Computed values

Zr4HgC2Bi (#187)
functional: HSE06 hybrid DFT
density of states within about 0.2 eV of the Fermi level: 0.354 states/eV per atom

RuSnSr2O6 (#12)
functional: optB88-vdW
density of states within about 0.2 eV of the Fermi level: 0.489 states/eV per atom
spin polarisation near the Fermi level: -99.46 %
largest spin moment on one atom: 1.329 μB

AlB2-type ZrB2, uniaxial [1-100] strain of -3%
functional: DFT-LDA
density of states within about 0.2 eV of the Fermi level: 0.095 states/eV per atom
energy relative to the unstrained cell: 17.08 meV/atom
uniaxial stress, positive in tension: -18.47 GPa

VW2Se4Te2 (#156)
functional: DFT-LDA
density of states within about 0.2 eV of the Fermi level: 0.338 states/eV per atom
spin polarisation near the Fermi level: -7.47 %
largest spin moment on one atom: 0.625 μB

PbNi2V (#11), in the VNi2Ge lattice
functional: r2SCAN meta-GGA
density of states within about 0.2 eV of the Fermi level: 0.698 states/eV per atom

Ni2PdCoSi4 (#6), +3% biaxial (001) strain at constant perpendicular cell length
functional: LAK
density of states within about 0.2 eV of the Fermi level: 0.260 states/eV per atom

Mo2HfN2 (#71)
functional: vdW-DF3-opt1
density of states within about 0.2 eV of the Fermi level: 0.466 states/eV per atom

Fe3Al (Fm-3m)
functional: WC
density of states within about 0.2 eV of the Fermi level: 0.842 states/eV per atom
mean Fermi velocity: 2.613 10⁵ m/s
spin polarisation near the Fermi level: -47.95 %
largest spin moment on one atom: 2.328 μB
expt.: ordered moment = 2.14 μB (for Fe, Fe I site)

Mn3B4 (#71), at 8 GPa
functional: v2-sregTM
density of states within about 0.2 eV of the Fermi level: 0.448 states/eV per atom
spin polarisation near the Fermi level: 10.72 %
largest spin moment on one atom: 2.079 μB
expt.: Mn3B4 (Immm) at ambient pressure: ordered moment = 2.92 μB (powder, for Mn, Mn at 2(c) site, neutron diffraction)

ZnNi2Y2 (#71)
functional: HSE06 hybrid DFT
density of states within about 0.2 eV of the Fermi level: 0.493 states/eV per atom

CrB2 (#166), under biaxial strain of +2.4% in the (10-10) plane
functional: LAK
density of states within about 0.2 eV of the Fermi level: 0.371 states/eV per atom

Nb5Ag3 (Cmm2), on the lattice of W5Ag3
functional: MS0
density of states within about 0.2 eV of the Fermi level: 0.735 states/eV per atom

NiW3Ta2 (#5), at 8 GPa
functional: HSE06 hybrid DFT
density of states within about 0.2 eV of the Fermi level: 0.705 states/eV per atom

Au5Zn4Ge (P4/mmm), at 16 GPa
functional: rev-vdW-DF2
density of states within about 0.2 eV of the Fermi level: 0.216 states/eV per atom

Ru3Ta4 (#191)
functional: HSE06 hybrid DFT
density of states within about 0.2 eV of the Fermi level: 0.702 states/eV per atom

Nb3CrC2N2 (#156)
functional: r2SCAN meta-GGA
density of states within about 0.2 eV of the Fermi level: 0.308 states/eV per atom

Sn2MoS2Se4 (#156)
functional: rev-vdW-DF2
density of states within about 0.2 eV of the Fermi level: 0.228 states/eV per atom

SiTe2 (I4/mcm)
functional: WC
density of states within about 0.2 eV of the Fermi level: 0.456 states/eV per atom

IrFe7 (#139)
functional: vdW-DF
density of states within about 0.2 eV of the Fermi level: 0.852 states/eV per atom
spin polarisation near the Fermi level: 31.64 %
largest spin moment on one atom: 2.453 μB

Co2B (#140)
functional: HSE06 hybrid DFT
remark: doubtful: the cells may differ in a second way, such as a distortion that only some of them made, so their differences needn't come from the stated change
density of states within about 0.2 eV of the Fermi level: 0.203 states/eV per atom
spin polarisation near the Fermi level: -23.42 %
largest spin moment on one atom: 1.659 μB
expt.: ordered moment = 0.8 μB (tetragonal CuAl2-type, for Co)

AuHf4GeC2 (#187), under biaxial strain of +3% in the (0001) plane
functional: HSE06 hybrid DFT
density of states within about 0.2 eV of the Fermi level: 0.374 states/eV per atom
energy relative to the unstrained cell: 27.25 meV/atom
mean in-plane stress, positive in tension: 8.755 GPa

Pd3Fe5Pt2 (#10), in the Mn2Fe5Pd3 lattice
functional: HSE06 hybrid DFT
remark: doubtful: the cell isn't fully relaxed
density of states within about 0.2 eV of the Fermi level: 0.361 states/eV per atom
spin polarisation near the Fermi level: -45.28 %
largest spin moment on one atom: 3.538 μB

Sn4CSi3 (#38)
functional: DFT (PBEsol)
density of states within about 0.2 eV of the Fermi level: 0.113 states/eV per atom

Cs2ScRuO6 (Fm-3m)
functional: DFT-LDA
density of states within about 0.2 eV of the Fermi level: 0.429 states/eV per atom
shear modulus (Hill average): 77.18 GPa
Young's modulus (Hill average): 197.9 GPa
elastic constant C11: 238.8 GPa
elastic constant C12: 107.9 GPa
elastic constant C44: 86.14 GPa